{"compound": "tetragonal HfNi4", "space_group": "#87", "method": "r²SCAN", "theoretical density [g/cm³]": 11.17, "average nearest-neighbor distance [Å]": 2.449, "length of lattice vector a [Å]": 5.797, "lattice parameter c [Å]": 3.656, "average distance from the Hf site to its 12 nearest neighbors [Å]": 2.623}
{"compound": "Au5Al3", "space_group": "Cmmm", "method": "r²SCAN", "theoretical density [g/cm³]": 13.47, "average nearest-neighbor distance [Å]": 2.720, "length of lattice vector a [Å]": 6.829, "lattice parameter b [Å]": 8.766, "lattice parameter c [Å]": 4.391, "average distance from the Au site to its first coordination shell [Å]": 2.896}
{"compound": "La2ScZrP4", "space_group": "P2/m", "method": "r²SCAN", "theoretical density [g/cm³]": 4.909, "average nearest-neighbor distance [Å]": 2.774, "length of lattice vector a [Å]": 6.911, "lattice parameter b [Å]": 3.986, "lattice parameter c [Å]": 6.993, "conventional unit cell angle β [degrees]": 109.2}
{"compound": "cubic AuAt", "space_group": "#216", "method": "r²SCAN", "theoretical density [g/cm³]": 9.200, "average nearest-neighbor distance [Å]": 2.879, "length of lattice vector a [Å]": 6.648, "average distance from the Au site to its 4 nearest neighbors [Å]": 2.879}
{"compound": "monoclinic Hg2AlGa3Se4", "space_group": "#8", "method": "GGA-PBEsol", "theoretical density [g/cm³]": 5.969, "length of lattice vector a [Å]": 22.02, "lattice parameter b [Å]": 3.734, "lattice parameter c [Å]": 6.474, "conventional unit cell angle β [degrees]": 94.92, "mean Ga–neighbor distance (4 nearest neighbors) [Å]": 2.461}
{"compound": "orthorhombic V5Si", "space_group": "#65", "method": "r²SCAN", "theoretical density [g/cm³]": 6.012, "average nearest-neighbor distance [Å]": 2.536, "length of lattice vector a [Å]": 4.076, "lattice parameter b [Å]": 12.28, "lattice parameter c [Å]": 3.120, "average distance from the Si site to its 14 nearest neighbors [Å]": 2.731}
{"compound": "IrRhPt4Al6", "space_group": "I4/mmm", "method": "r²SCAN", "theoretical density [g/cm³]": 12.08, "average nearest-neighbor distance [Å]": 2.576, "length of lattice vector a [Å]": 4.094, "lattice parameter c [Å]": 20.29, "average distance from the Ir site to its 8 nearest neighbors [Å]": 2.587}
{"compound": "In2S2BrI", "space_group": "Cm", "method": "HSE06+D3", "theoretical density [g/cm³]": 4.381, "average nearest-neighbor distance [Å]": 2.529, "length of lattice vector a [Å]": 14.69, "lattice parameter b [Å]": 4.069, "lattice parameter c [Å]": 7.448, "conventional unit cell angle β [degrees]": 121.5}
{"compound": "trigonal CsScSe2", "space_group": "#164", "method": "r²SCAN", "theoretical density [g/cm³]": 4.707, "average nearest-neighbor distance [Å]": 2.965, "length of lattice vector a [Å]": 4.031, "lattice parameter c [Å]": 8.416, "average distance from the Cs site to its 6 nearest neighbors [Å]": 3.587}
{"compound": "cubic RuPdSi", "space_group": "#216", "method": "r²SCAN", "theoretical density [g/cm³]": 8.816, "average nearest-neighbor distance [Å]": 2.433, "length of lattice vector a [Å]": 5.620, "average distance from the Ru site to its 4 nearest neighbors [Å]": 2.433}
{"compound": "Cd5HgS4Se2", "space_group": "P-3m1", "method": "r²SCAN", "theoretical density [g/cm³]": 6.811, "average nearest-neighbor distance [Å]": 2.758, "length of lattice vector a [Å]": 3.920, "lattice parameter c [Å]": 19.21, "average distance from the Hg site to its 6 nearest neighbors [Å]": 2.777}
{"compound": "orthorhombic CaGe", "space_group": "#63", "method": "GGA-PBEsol", "theoretical density [g/cm³]": 3.891, "average nearest-neighbor distance [Å]": 2.824, "length of lattice vector a [Å]": 4.496, "lattice parameter b [Å]": 10.74, "lattice parameter c [Å]": 3.984, "average distance from the Ge site to its 9 nearest neighbors [Å]": 2.994, "measured": "a = 4.57, b = 10.832, c = 3.998 Å (single crystal, 200 K, single-crystal X-ray diffraction, on the paper's own axes)"}
{"compound": "K2PtTe2", "space_group": "Immm", "method": "r²SCAN", "theoretical density [g/cm³]": 5.366, "average nearest-neighbor distance [Å]": 2.997, "length of lattice vector a [Å]": 3.986, "lattice parameter b [Å]": 7.949, "lattice parameter c [Å]": 10.32, "average distance from the Te site to its 2 nearest neighbors [Å]": 2.656}
{"compound": "LiNi7", "space_group": "Fm-3m", "method": "r²SCAN", "theoretical density [g/cm³]": 8.302, "average nearest-neighbor distance [Å]": 2.454, "length of lattice vector a [Å]": 6.940, "average distance from the Li site to its 12 nearest neighbors [Å]": 2.454}
{"compound": "monoclinic GaSeI", "space_group": "#12", "method": "HSE06+D3", "theoretical density [g/cm³]": 4.537, "average nearest-neighbor distance [Å]": 2.476, "length of lattice vector a [Å]": 15.24, "lattice parameter b [Å]": 3.920, "lattice parameter c [Å]": 7.205, "conventional unit cell angle β [degrees]": 110.4, "measured": "GaSeI (phase not stated): density = 4.23 g/cm³"}
{"compound": "trigonal BaMgAu2V2O8", "space_group": "#147", "method": "HSE", "theoretical density [g/cm³]": 6.703, "average nearest-neighbor distance [Å]": 1.895, "length of lattice vector a [Å]": 5.456, "lattice parameter c [Å]": 7.548, "average distance from the Au site to its 4 nearest neighbors [Å]": 2.352}
{"compound": "monoclinic Sc6Lu2InS3", "space_group": "#12", "method": "r²SCAN", "theoretical density [g/cm³]": 5.201, "average nearest-neighbor distance [Å]": 2.726, "length of lattice vector a [Å]": 6.029, "lattice parameter b [Å]": 10.45, "lattice parameter c [Å]": 8.661, "conventional unit cell angle β [degrees]": 103.7}
{"compound": "cubic Mg2AuAg", "space_group": "#225", "method": "r²SCAN", "theoretical density [g/cm³]": 8.351, "average nearest-neighbor distance [Å]": 2.837, "length of lattice vector a [Å]": 6.551, "average distance from the Au site to its 8 nearest neighbors [Å]": 2.837}
{"compound": "V3Ta5", "space_group": "P4/mmm", "method": "r²SCAN", "theoretical density [g/cm³]": 13.47, "average nearest-neighbor distance [Å]": 2.728, "length of lattice vector a [Å]": 3.184, "lattice parameter c [Å]": 12.87, "average distance from the Ta site to its 8 nearest neighbors [Å]": 2.788}
{"compound": "Rb2AuCuS2", "space_group": "C2/m", "method": "HSE", "theoretical density [g/cm³]": 4.155, "average nearest-neighbor distance [Å]": 2.579, "length of lattice vector a [Å]": 14.65, "lattice parameter b [Å]": 5.068, "lattice parameter c [Å]": 5.334, "conventional unit cell angle β [degrees]": 90.59}
{"compound": "hexagonal LiSr2CuSb2", "space_group": "#187", "method": "r²SCAN", "theoretical density [g/cm³]": 5.011, "average nearest-neighbor distance [Å]": 2.930, "length of lattice vector a [Å]": 4.630, "lattice parameter c [Å]": 8.734, "average distance from the Sb site to its 3 nearest neighbors [Å]": 2.673}
{"compound": "rhombohedral CsRb2WO3F3", "space_group": "#146", "method": "GGA-PBEsol", "theoretical density [g/cm³]": 5.073, "average nearest-neighbor distance [Å]": 2.196, "length of lattice vector a [Å]": 6.520, "lattice parameter c [Å]": 15.81, "mean Rb–neighbor distance (6 nearest neighbors) [Å]": 2.831, "mean Cs–neighbor distance (6 nearest neighbors) [Å]": 3.067}
{"compound": "rhombohedral Zr2ZnAl3", "space_group": "#166", "method": "r²SCAN", "theoretical density [g/cm³]": 5.269, "average nearest-neighbor distance [Å]": 2.771, "length of lattice vector a [Å]": 5.305, "lattice parameter c [Å]": 12.75, "average distance from the Zn site to its 6 nearest neighbors [Å]": 2.620}
{"compound": "trigonal PbAu2ZnGa", "space_group": "#156", "method": "GGA-PBEsol", "theoretical density [g/cm³]": 11.50, "average nearest-neighbor distance [Å]": 2.660, "length of lattice vector a [Å]": 4.273, "lattice parameter c [Å]": 6.726, "average distance from the Pb site to its 6 nearest neighbors [Å]": 2.983}
{"compound": "zinc-blende SiGe", "space_group": "F-43m", "system": "+2.25% uniaxial strain along [110]", "method": "r²SCAN", "theoretical density [g/cm³]": 3.873, "average nearest-neighbor distance [Å]": 2.402, "smallest first-neighbour distance of silicon [Å]": 2.402, "longest Si–X distance (X = first-shell neighbor) [Å]": 2.422, "average lateral strain [%]": -0.418}
{"compound": "tetragonal CuAuZnGeSe4", "space_group": "#82", "method": "r²SCAN", "theoretical density [g/cm³]": 6.411, "average nearest-neighbor distance [Å]": 2.444, "length of lattice vector a [Å]": 5.693, "lattice parameter c [Å]": 11.42, "average distance from the Se site to its 4 nearest neighbors [Å]": 2.469}
{"compound": "Zn2SnO4", "space_group": "Imma", "method": "r²SCAN", "theoretical density [g/cm³]": 6.379, "average nearest-neighbor distance [Å]": 2.004, "length of lattice vector a [Å]": 6.090, "lattice parameter b [Å]": 12.40, "lattice parameter c [Å]": 8.644, "average distance from the Sn site to its 4 nearest neighbors [Å]": 1.968, "measured": "Zn2SnO4 (spinel, Fd-3m): density = 6.393 g/cm³ (X-ray density)"}
{"compound": "triclinic CuAgIn2Se2Te2", "space_group": "#1", "method": "r²SCAN", "theoretical density [g/cm³]": 5.813, "average nearest-neighbor distance [Å]": 2.548, "length of lattice vector a [Å]": 6.142, "lattice parameter b [Å]": 6.151, "lattice parameter c [Å]": 7.503, "average distance from the In site to its 4 nearest neighbors [Å]": 2.724}
{"compound": "La2YScO8", "space_group": "Cm", "method": "HSE", "theoretical density [g/cm³]": 5.522, "average nearest-neighbor distance [Å]": 1.957, "length of lattice vector a [Å]": 13.49, "lattice parameter b [Å]": 3.891, "lattice parameter c [Å]": 6.633, "conventional unit cell angle β [degrees]": 111.2}
{"compound": "rhombohedral BaNi2Cd", "space_group": "#166", "method": "r²SCAN", "theoretical density [g/cm³]": 6.661, "average nearest-neighbor distance [Å]": 2.652, "length of lattice vector a [Å]": 4.435, "lattice parameter c [Å]": 16.12, "average distance from the Ni site to its 7 nearest neighbors [Å]": 2.628}
{"compound": "cubic SrMgIn2", "space_group": "#225", "method": "r²SCAN", "theoretical density [g/cm³]": 5.140, "average nearest-neighbor distance [Å]": 3.297, "length of lattice vector a [Å]": 7.614, "average distance from the Sr site to its 8 nearest neighbors [Å]": 3.297}
{"compound": "GeCl4", "space_group": "I-42m", "method": "HSE06+D3", "theoretical density [g/cm³]": 2.180, "average nearest-neighbor distance [Å]": 2.111, "length of lattice vector a [Å]": 5.605, "lattice parameter c [Å]": 10.40, "average distance from the Ge site to its 4 nearest neighbors [Å]": 2.111}